Computed values

| crystal | symmetry | case | theory | remark | result | experiment |
|---|---|---|---|---|---|---|
| La2PdPtGa2N2 | P21/m | 2 + 2 superlattice | r2SCAN | - | density 8.792 g/cm³; mean nearest-neighbour distance 2.179 Å; unit-cell parameter a 7.908 Å; b-axis lattice constant 3.958 Å; c-axis length 9.011 Å; angle β between the conventional lattice vectors a and c 90.06 ° | - |
| Ti2SeS | P-3m1 | 4 + 4 superlattice | HSE06 | - | volume per atom 16 Å3/atom | - |
| BaSrMg2P2H2 | P3m1 | 2 + 2 superlattice | r2SCAN | - | direction-averaged hole mass mh (harmonic mean) 0.716 m_e | - |
| tantalum niobium nitride (TaNbN2) | Pmma | 3 + 3 superlattice | r2SCAN | - | electronic DOS in a window of about ±0.4 eV centered on the Fermi energy 0.176 states/eV per atom | - |
| intermetallic Rh3Mg2In | P4/mmm | - | HSE12 | - | volume per atom 15 Å3/atom | - |
| cubic potassium tantalum oxide | - | - | PBEsol | - | volume per atom 13 Å3/atom | volume 12.69 Å³/atom (298 K, diffraction) |
| B2 PdCu | Pm-3m | - | SG4 | - | volume per atom 13 Å3/atom | volume 13.34 Å³/atom (diffraction) |
| LaBrClI | Pm | 3 + 3 superlattice | HSE06 | - | ΔEf -2.3 eV/atom | - |
| YNi2SiGe | Pma2 | 2 + 2 superlattice | r2SCAN | - | electronic DOS in a window of about ±0.4 eV centered on the Fermi energy 0.497 states/eV per atom | - |
| intermetallic Nb2NiPt | Pmm2 | 1 + 1 superlattice | revTPSS | doubtful: it includes the strain energy of another functional's geometry | ΔEf -0.4 eV/atom | - |
| Zr2Si | P4/nmm | - | PBEsol | - | ΔEf -0.7 eV/atom | Zr2Si (I4/mcm): formation enthalpy -210 kJ/mol (298 K) |
| Po2Bi2S | - | free-standing 2D crystal, two layers, parallel, Po over S | r2SCAN+D3(BJ) | - | theoretical minimum direct energy gap 0.756 eV | - |